First-principles data

Compound, Space group, Case, Method, Result, observed
BaNi4O8, R-3m, -, r²SCAN, average DOS within approximately ±0.4 eV of the Fermi level 0.491 states/eV per atom; spin polarization near the Fermi level 85.19 %; largest single-site spin moment (m_max) 1.083 μB, -
Sr-Zn-Ga compound Sr4Zn3Ga, Pmm2, -, BEEF-vdW, average DOS within approximately ±0.4 eV of the Fermi level 0.824 states/eV per atom, -
Ca-Pd-In compound CaPdIn, P31m, "substitutional gold impurity at the palladium site (AuPd) (next to 3 Ca and 6 In), on 1 of 9 sublattice sites", GGA-PBEsol, average DOS within approximately ±0.4 eV of the Fermi level 0.494 states/eV per atom, -
ScW2Fe9, R-3m, "neutral Fe vacancy (12-fold site), 36-atom cell", r²SCAN, average DOS within approximately ±0.4 eV of the Fermi level 0.728 states/eV per atom; spin polarization near the Fermi level -4.54 %; total magnetization of the cell 59.17 μB; largest single-site spin moment (m_max) 2.662 μB, -
D022 VAl3, -, "substitutional palladium impurity at the aluminum site (Pd_{Al}) (site 1 of 2), on 1 of 27 sublattice sites", vdW-DF3-opt2, average DOS within approximately ±0.4 eV of the Fermi level 0.462 states/eV per atom, -
Sr2Ca2In2N (strontium calcium indium nitride), I4_1/amd, -, r2SCAN+D3(BJ)-ATM, average DOS within approximately ±0.4 eV of the Fermi level 0.369 states/eV per atom, -
Ag-Cu compound Ag3Cu2, R-3m, -, r2SCAN+rVV10, average DOS within approximately ±0.4 eV of the Fermi level 0.271 states/eV per atom, -
Zr-Nb-Mo-Ir compound ZrNbMoIr, F-43m, "substitutional tin impurity at the niobium site (SnNb), 25% Sn substitution", HSE, average DOS within approximately ±0.4 eV of the Fermi level 0.277 states/eV per atom, -
NiCu3O6, Cmmm, "Cd substituting for Cu (site 1 of 2), 1 in 9", r²SCAN, average DOS within approximately ±0.4 eV of the Fermi level 0.343 states/eV per atom; spin polarization near the Fermi level -14.85 %; total magnetization of the cell 10.07 μB; largest single-site spin moment (m_max) 0.968 μB, -
Ta2NbMoSe8 (tantalum niobium molybdenum selenide), Imm2, -, MGGAC, average DOS within approximately ±0.4 eV of the Fermi level 0.554 states/eV per atom, -
L10 NiPt, P4/mmm, -, SCAN+rVV10, average DOS within approximately ±0.4 eV of the Fermi level 0.949 states/eV per atom; spin polarization near the Fermi level -50.15 %; largest single-site spin moment (m_max) 0.953 μB, "Ni0.5Pt0.5 (alloy, Fm-3m): ordered moment = 0.28 μB (for Ni, magnetic diffuse neutron scattering)"
SrZn3Ga, I4mm, "neutral Zn vacancy (4-fold site), 25-atom cell", GGA-PBEsol, average DOS within approximately ±0.4 eV of the Fermi level 0.463 states/eV per atom, -